Calculated properties

| Crystal | Symmetry | Case | Method | Result | measured |
|---|---|---|---|---|---|
| tetragonal LiBe2AlTe4 | #121 | - | DFT-r2SCAN | density 4.51 g/cm³; energy above competing phases 43 meV/atom; cohesive energy 3.35 eV/atom | - |
| tetragonal LaRhAs | #109 | - | DFT-r2SCAN | net magnetic moment 0.00 μB per atom | - |
| Ca3Dy2O6 | C2/m | - | DFT-r2SCAN | density 5.48 g/cm³; energy above competing phases 94 meV/atom | - |
| trigonal Zr32O9N27 | #156 | (0001) surface | DFT-r2SCAN | surface energy 0.03 J/m² | - |
| tetragonal La2Pd2O5 | #84 | - | DFT-r2SCAN | formation energy -2.40 eV per atom | - |
| rock-salt CaS | #225 | - | DFT-r2SCAN | volume 23.1 Å³ per atom | volume = 23.03 Å³/atom (diffraction) |
| tetragonal Hf3SiO8 | #121 | interstitial silver (Ag_i) | r²SCAN, against HSE06's band edges | defect's donor level, below the conduction-band bottom 1.17 eV; defect's deepest level, from the nearer band edge 1.17 eV; defect's acceptor level, above the valence-band top 5.14 eV | - |
| orthorhombic MgSiAs2 | #33 | - | r²SCANh | volume 23.4 Å³ per atom | - |
| cubic Ni20GaGe2B6 | #225 | - | DFT-r2SCAN | energy above competing phases 2 meV/atom; states at Fermi level 0.54 per eV per atom | - |
| Ti2Rh3GeSb3 | P3m1 | - | DFT-PBEsol | shear modulus 22 GPa; Young's modulus 64 GPa | - |
| trigonal Ti9O2N4 | #165 | (11-26) surface | DFT-r2SCAN | surface energy 2.30 J/m² | - |
| hexagonal NiAg6Au17 | #189 | - | DFT-r2SCAN | density 16.30 g/cm³; energy above competing phases 36 meV/atom; cohesive energy 3.36 eV/atom; states at Fermi level 0.32 per eV per atom | - |
| triclinic Cs4AsSe4 | #2 | - | r²SCAN+rVV10 | shear modulus 6 GPa; Young's modulus 15 GPa | - |
| rhombohedral PbY3Bi4Te12 | #160 | - | r²SCAN+rVV10 | shear modulus 15 GPa; Young's modulus 38 GPa | - |
| orthorhombic Cs6PtGa4S10 | #71 | - | DFT-r2SCAN | net magnetic moment 0.00 μB per atom | - |
| tetragonal Rb2CdO2 | #139 | - | DFT-r2SCAN | density 4.31 g/cm³; energy above competing phases 48 meV/atom; cohesive energy 2.85 eV/atom | - |